Computed values

Within DFT-PBEsol, monoclinic magnesium cadmium zinc oxide (MgCd3Zn4O8) [No. 6] is found to have a lattice parameter along the a axis of 5.822 Å, a cell length b of 3.348 Å, a unit-cell edge length c of 10.99 Å, a theoretical density of 5.821 g/cm³, a ⟨d_NN⟩ of 2.015 Å and a conventional unit cell angle β of 90.05 deg. Y2ScGaN4 [R3m] was studied in DFT (LDA), where its direction-averaged hole mass m_h (harmonic mean) equals 0.593 m_0. Within DFT-r2SCAN, ilmenite-type ZnSnO3 is found to have a formation energy of -1.72 eV/atom. Within MACE-MPA-0 (machine-learned potential), open-framework Si (Si24) [No. 63] (uniaxial strain ε = -2.4% along [010]) is found to have an energy relative to the unstrained structure of 6.019 meV atom⁻¹ and a uniaxial normal stress (compression negative) of -3.637 GPa. orthorhombic SiSn [No. 51] ((100) biaxial strain, ε = -1.2%) was studied in PET-MAD-S 1.6 (machine-learned potential), where its lowest zone-center optical phonon frequency (negative if imaginary) equals 75.82 cm^-1. Within DFT-r2SCAN, orthorhombic niobium tungsten silicide (NbWSi4) [No. 65] is found to have a volume per atom of 14.0 Å3/atom. SnGe5N8 [R-3m] (at 4 GPa) was studied in DFT (LDA), where its lattice parameter along the a axis equals 5.836 Å, its unit-cell edge length c equals 14.41 Å, its theoretical density equals 6.959 g/cm³, its ⟨d_NN⟩ equals 1.921 Å, its smallest first-neighbour distance of tin equals 2.080 Å and its maximum first-shell bond length around tin equals 2.080 Å. Within r²SCAN+SOC, tetragonal Ga-Sn-Pb compound Ga4Sn3Pb [No. 121] (remark: doubtful: it includes the strain energy of another functional's geometry) is found to have a formation energy of 0.17 eV/atom. CaAl2SnO6 [R32] (at 10 GPa) was studied in CHGNet 0.3.0+D3(BJ) (machine-learned potential), where its volume per atom equals 9.6 Å3/atom. Experiment gives unstrained Au0.5Pt0.5 (alloy) a band gap of 0 eV (metallic, no gap). Within DFT-PBEsol, rhombohedral Pt-Au compound PtAu [No. 166] (under biaxial strain of +1.6% in the (0001) plane, other dimensions fixed) is found to have a calculated band gap of 0.00 eV. hexagonal scandium aluminum phosphide (Sc2AlP3) [No. 187] (external pressure of 10 GPa) was studied in DFT (LDA), where its volume per atom equals 16.0 Å3/atom. trigonal cobalt zinc oxide (CoZnO2) [No. 156] (ordering with P3m1 symmetry, 33% of pairs unlike) was studied in PBE+U, where its magnetic moment per atom equals 0.75 μB/atom. tetragonal calcium yttrium tantalum oxide (CaY2Ta2O9) [No. 139] (external pressure of 4 GPa) was studied in DFT-PBEsol, where its volume per atom equals 12.7 Å3/atom. In experiments on unstrained Ti5Ga4 (P63/mcm), the volume is 16.21 Å³/atom (diffraction). Within DFT-PBEsol, hexagonal Ti-Ga compound Ti5Ga4 [No. 193] (uniaxial strain ε = +1% along [0001]) is found to have a volume per atom of 15.7 Å3/atom. Within SevenNet-0 (machine-learned potential), monoclinic cadmium gold phosphide (CdAuP3) [No. 12] ((010) biaxial strain, ε = -1%) is found to have an energy relative to the unstrained structure of 0.766 meV atom⁻¹ and an average in-plane stress (tensile positive) of -0.614 GPa. Within DFT-PBEsol, monoclinic HfSSe [No. 8] (at the lattice parameters of TiSSe) is found to have a ⟨d_NN⟩ of 2.515 Å and a Hf-site bond length averaged over the 6 nearest neighbours of 2.540 Å. In the lab, Ga2O3 (R-3c) shows a smallest direct gap of 5.3 eV (α (corundum)). Within PBE0@PBE, α-Ga2O3 is found to have a calculated direct gap E_g,dir of 4.915 eV. MgCdZn2O4 [Cm] was studied in MACE-MPA-0 (machine-learned potential), where its polycrystalline shear modulus in the Voigt-Reuss-Hill approximation equals 31.39 GPa and its Hill Young's modulus E_H equals 85.79 GPa. Within DFT-r2SCAN, rhombohedral gallium indium nitride (Ga5InN6) [No. 146] is found to have a theoretical density of 6.277 g/cm³, a ⟨d_NN⟩ of 1.965 Å, a lattice parameter along the a axis of 5.629 Å, a unit-cell edge length c of 15.83 Å and an In-site bond length averaged over the 4 nearest neighbours of 2.126 Å. Within PET-OMat-S (machine-learned potential), ZrCrN2 [P4/mmm] (+1.5% biaxial strain in the (001) plane) is found to have a volume per atom of 11.2 Å3/atom. trigonal Li-Ag compound Li3Ag5 [No. 156] was studied in DFT-PBEsol, where its volume per atom equals 16.5 Å3/atom. Within DFT-PBEsol, BaSrZr2O6 [Imm2] is found to have a lattice parameter along the a axis of 5.860 Å, a cell length b of 8.240 Å, a unit-cell edge length c of 5.874 Å, a theoretical density of 5.894 g/cm³, a ⟨d_NN⟩ of 2.191 Å and a smallest first-neighbour distance of barium of 2.648 Å. Within DFT-PBEsol, nickelskutterudite (NiAs3) [Im-3] is found to have a lowest zone-center optical phonon frequency (negative if imaginary) of 94.84 cm^-1. Experimentally, unstrained HfO2 (phase not stated) has a smallest direct gap of 5.9 eV. Within GLLB-SC, rutile HfO2 (uniaxial strain ε = +2% along [110]) is found to have a calculated direct gap E_g,dir of 6.837 eV. GeSiN2O [Cm] (+1.5% uniaxial strain along [010]) was studied in HSE06@PBE, where its calculated band gap equals 4.68 eV. Within DFT-PBE, trigonal gallium aluminum arsenide (GaAlAs2) [No. 156] ((0001) biaxial strain, ε = +1.5%) is found to have a calculated band gap of 0.67 eV. Within mBJ, monoclinic yttrium indium aluminum nitride (Y3InAlN5) [No. 8] is found to have an electron effective mass m* of 0.51 m_0. hexagonal Co2PI [No. 187] was studied in PBE+D2, where its calculated band gap equals 0.00 eV. Within DFT-HSE06, trigonal Ge5Si7 [No. 156] ((10-10) biaxial strain, ε = -1%) is found to have a calculated band gap of 0.61 eV. trigonal Si3Ge2Sn [No. 156] ((0001) biaxial strain, ε = -0.5%) was studied in GLLB-SC, where its calculated direct gap E_g,dir equals 0.632 eV. Within r²SCAN+D3(BJ), trigonal Ga4Al2P3As3 [No. 156] (uniaxially strained by +1% along [11-20], zero transverse strain) is found to have a direction-averaged hole mass m_h (harmonic mean) of 0.266 m_0. Within WC, orthorhombic tantalum titanium silicide (TaTi3Si4) [No. 47] (remark: doubtful: it includes the strain energy of another functional's geometry) is found to have a formation energy of -0.51 eV/atom.